Computed values

Crystal	Space group	Functional	Remark	Theoretical band-gap energy [eV]	lab value
anti-bixbyite Mg₃N₂	-	HSE	-	2.8	band gap 2.8 eV
tin oxide (Sn₃O₄)	P2₁/c	HSE	-	2.5	Sn3O4 (P21/c): band gap 2.61 eV (nanostructure, diffuse reflectance)
BaSrLaBiO₆	Pc	HSE	-	3.7	-
Pb₂HgO₂Cl₂	C2/m	HSE	-	3.2	-
Ni3Pd3Pt2	Immm	HSE	-	0.0	-
BaTaSe3	P63/mmc	HSE	-	0.0	-
CsH4I3	C2/m	HSE	-	2.4	-
Hf₂NbBi intermetallic	P4/mmm	r²SCAN	-	0.0	-
Ac3TaO7	Cmcm	HSE	-	5.0	-
rubidium scandium chromium selenide (Rb₃ScCr₂Se₆)	C2/m	HSE	-	1.8	-
C₁₂H₁₃NO₃	P2₁	HSE	-	4.8	-
Sr4Ag2Mn3O8Se2	I4/mmm	r²SCAN	-	0.0	-
chromium vanadium sulfide (Cr₂VS₄)	C2/m	HSE	-	1.7	-
KRhF6	R-3	HSE	-	2.1	-
manganese vanadium iodide (MnVI₄)	P2/m	HSE	-	3.4	-
Ba7Mn(BO3)6	R-3	HSE	-	3.0	-
VNi₄Cu₃ intermetallic	I4/mmm	r²SCAN	-	0.0	-
Ti2Rh5Pt	Pbam	r²SCAN	-	0.0	-
PmCmV2O8	I-4m2	HSE	4f levels left out	4.1	-
sodium lithium neptunium nitride (Na₄LiNp₃N₈)	R3̄m	HSE	-	1.9	-
RbCu₂Br₂Cl	Cmcm	HSE	-	3.5	-
Nb₂SbO₇F	Cmmm	HSE	-	3.2	-
C13H15N3O2S	P-1	HSE	-	5.2	-
titanium palladium arsenide (TiPdAs)	Pnma	HSE	-	0.0	-